Simulation summary

monoclinic Zr$_2$Ta$_3$C$_5$ (C2/m) by GGA-PBEsol → lattice constant a 10.61 Å, cell parameter along the b axis 3.201 Å, c-axis length 7.851 Å, angle between the a and c axes of the conventional cell 119.6 °
hexagonal Mg$_3$SeTe$_2$ (P6$_3$mc) by GGA-PBE → lattice constant a 4.488 Å, c-axis length 21.87 Å, crystallographic density D$_x$ 3.543 g/cc, average nearest-neighbor distance 2.701 Å, minimum nearest-neighbour distance 2.592 Å
vacancy-ordered double perovskite cesium chlorostannate (Fm$\bar{3}$m) by r²SCAN → lattice constant a 10.46 Å, crystallographic density D$_x$ 3.470 g/cc, average nearest-neighbor distance 2.731 Å, minimum nearest-neighbour distance 2.454 Å [measured: a = 10.355 Å (K2PtCl6 type)]
monoclinic ordered Ge$_{0.4}$Si$_{0.6}$ (C2/m), B incorporated on the Si sublattice (next to 4 Ge), 1 out of 18 by GGA-PBEsol → lattice constant a 6.698 Å, cell parameter along the b axis 3.869 Å, c-axis length 15.91 Å, mean dopant–neighbour distance over the 4 closest atoms 2.117 Å, ΔV$_{atom}$/V$_{atom}$ -2.817 %
MgZn5O6 (Cm) by GGA-PBE → lattice constant a 17.06 Å, cell parameter along the b axis 3.294 Å, c-axis length 5.281 Å, angle between the a and c axes of the conventional cell 90.00 °
Ta3Sn (Pm-3n), In substituting for Sn, 12.5% In by DFT-LDA → lattice constant a 5.229 Å, mean dopant–neighbour distance over the 12 closest atoms 2.929 Å, ΔV$_{atom}$/V$_{atom}$ 0.036 %
rhombohedral ordered Sn$_{0.25}$Si$_{0.75}$ (R3m) by GGA-PBE → lattice constant a 4.073 Å, c-axis length 20.05 Å
trigonal CdZn$_5$O$_6$ (P3m1), Ni incorporated on the Zn sublattice (site 1 of 5), 1 out of 15 by GGA-PBE → lattice constant a 3.320 Å, c-axis length 16.30 Å, mean dopant–neighbour distance over the 4 closest atoms 1.953 Å, ΔV$_{atom}$/V$_{atom}$ -0.279 %
orthorhombic zinc metasilicate (Imm2) by GGA-PBEsol → lattice constant a 2.759 Å, cell parameter along the b axis 10.86 Å, c-axis length 5.881 Å
ZrGe2SiO8 (C2/m), Bi substituting for Zr, 1 in 4 by DFT-LDA → lattice constant a 8.693 Å, cell parameter along the b axis 5.942 Å, c-axis length 4.467 Å, mean dopant–neighbour distance over the 6 closest atoms 2.149 Å, ΔV$_{atom}$/V$_{atom}$ 1.164 %
rhombohedral ordered Sc$_{0.5}$In$_{0.5}$N (R$\bar{3}$m), +2% in-plane biaxial strain, (0001)-oriented (pseudocubic {111}) by GGA-PBE → lattice constant a 3.351 Å, c-axis length 15.56 Å
rhombohedral ordered Ge$_{1.5}$Si$_{1.5}$N$_4$ (R$\bar{3}$m), C incorporated on the N sublattice (next to 2 Ge and 2 Si), C doping level: 3.12% by GGA-PBEsol → lattice constant a 5.649 Å, c-axis length 13.88 Å, mean dopant–neighbour distance over the 4 closest atoms 1.932 Å, ΔV$_{atom}$/V$_{atom}$ 0.547 %
Ga2CS (R3m) by GGA-PBEsol → lattice constant a 3.468 Å, c-axis length 18.27 Å
Zr2TiN3 (P2/m), Nb substituting for Zr (site 2 of 3), 25% Nb by r²SCAN → lattice constant a 5.454 Å, cell parameter along the b axis 3.150 Å, c-axis length 7.735 Å, mean dopant–neighbour distance over the 6 closest atoms 2.225 Å, ΔV$_{atom}$/V$_{atom}$ -2.124 %
monoclinic Hf$_2$ZrS$_4$Te$_2$ (C2/m) by r²SCAN+D3(BJ) → lattice constant a 6.487 Å, cell parameter along the b axis 11.26 Å, c-axis length 6.502 Å, crystallographic density D$_x$ 5.849 g/cc, average nearest-neighbor distance 2.611 Å, angle between the a and c axes of the conventional cell 96.01 °
WSeS (P-1), P substituting for Se (site 1 of 2), 1 in 8 by PBE+D3(BJ) → lattice constant a 3.219 Å, cell parameter along the b axis 5.566 Å, c-axis length 12.69 Å, mean dopant–neighbour distance over the 3 closest atoms 2.420 Å, ΔV$_{atom}$/V$_{atom}$ -1.724 %
WMo3N2 (Pmm2) by DFT-LDA → lattice constant a 4.212 Å, cell parameter along the b axis 4.214 Å, c-axis length 7.880 Å
hexagonal chromium(III) nitride (P$\bar{6}$m2) by GGA-PBEsol → lattice constant a 2.649 Å, c-axis length 2.569 Å, crystallographic density D$_x$ 7.022 g/cc, average nearest-neighbor distance 1.997 Å, minimum nearest-neighbour distance 1.997 Å [measured: CrN (cubic, Fm-3m): density = 6.14 g/cm³ (theoretical density)]
cubic red copper oxide (Pn$\bar{3}$m) by GGA-PBEsol → lattice constant a 4.223 Å, crystallographic density D$_x$ 6.312 g/cc, average nearest-neighbor distance 1.828 Å, minimum nearest-neighbour distance 1.828 Å [measured: a = 4.27 Å, density = 6 g/cm³ (293 to 298 K)]
RuGeS (Pmn21) by GGA-PBE → lattice constant a 2.974 Å, cell parameter along the b axis 5.359 Å, c-axis length 6.086 Å
WMoO4 (P-6m2) by PBE+D3(BJ) → lattice constant a 2.823 Å, c-axis length 9.998 Å
ScGaN2 (Pmc21) by GGA-PBEsol → lattice constant a 3.352 Å, cell parameter along the b axis 5.918 Å, c-axis length 5.100 Å, crystallographic density D$_x$ 4.684 g/cc, average nearest-neighbor distance 1.978 Å, minimum nearest-neighbour distance 1.932 Å
Ge2STe (Cm), In substituting for Ge (site 1 of 2), 1 in 18 by GGA-PBEsol → lattice constant a 7.152 Å, cell parameter along the b axis 3.969 Å, c-axis length 6.873 Å, mean dopant–neighbour distance over the 6 closest atoms 2.918 Å, ΔV$_{atom}$/V$_{atom}$ -0.171 %
rhombohedral ZrNbC$_2$ (R$\bar{3}$m) by GGA-PBE → lattice constant a 3.235 Å, c-axis length 15.92 Å, crystallographic density D$_x$ 7.186 g/cc, average nearest-neighbor distance 2.274 Å, minimum nearest-neighbour distance 2.256 Å
monoclinic CoFe (P2$_1$/m) by r²SCAN → lattice constant a 2.456 Å, cell parameter along the b axis 4.005 Å, c-axis length 4.698 Å
SnSi4C5 (I-4m2), N substituting for C (site 1 of 3), 1 in 25 by GGA-PBE → lattice constant a 3.180 Å, c-axis length 22.70 Å, mean dopant–neighbour distance over the 4 closest atoms 1.947 Å, ΔV$_{atom}$/V$_{atom}$ -0.493 %
trigonal Pd$_3$PtTe$_4$ (P$\bar{3}$m1) by GGA-PBEsol → lattice constant a 4.168 Å, c-axis length 11.22 Å, crystallographic density D$_x$ 10.07 g/cc, average nearest-neighbor distance 2.779 Å, minimum nearest-neighbour distance 2.773 Å
hexagonal zinc tin nitride (P$\bar{6}$m2) by GGA-PBEsol → lattice constant a 3.630 Å, c-axis length 4.487 Å
orthorhombic ordered ZnS$_{0.5}$Se$_{0.5}$ (C222), +0.75% in-plane biaxial strain, (110)-oriented (pseudocubic {100}) by GGA-PBE → lattice constant a 5.527 Å, cell parameter along the b axis 5.634 Å, c-axis length 5.630 Å
Ni7Pt (Fm-3m), Cu substituting for Ni (next to 12 Ni), 1 in 28 by GGA-PBE → lattice constant a 7.189 Å, mean dopant–neighbour distance over the 12 closest atoms 2.560 Å, ΔV$_{atom}$/V$_{atom}$ 0.228 %
BiAlO3 (C2/m) by GGA-PBE → lattice constant a 12.33 Å, cell parameter along the b axis 3.123 Å, c-axis length 7.036 Å, crystallographic density D$_x$ 7.254 g/cc, average nearest-neighbor distance 1.980 Å, angle between the a and c axes of the conventional cell 106.3 ° [measured: BiAlO3 (perovskite, R3c): density = 8.201 g/cm³ (from unit-cell volume)]
Cr3Si-type triniobium aluminide by GGA-PBEsol → lattice constant a 5.139 Å [measured: a = 5.182 Å (polycrystal, X-ray diffraction)]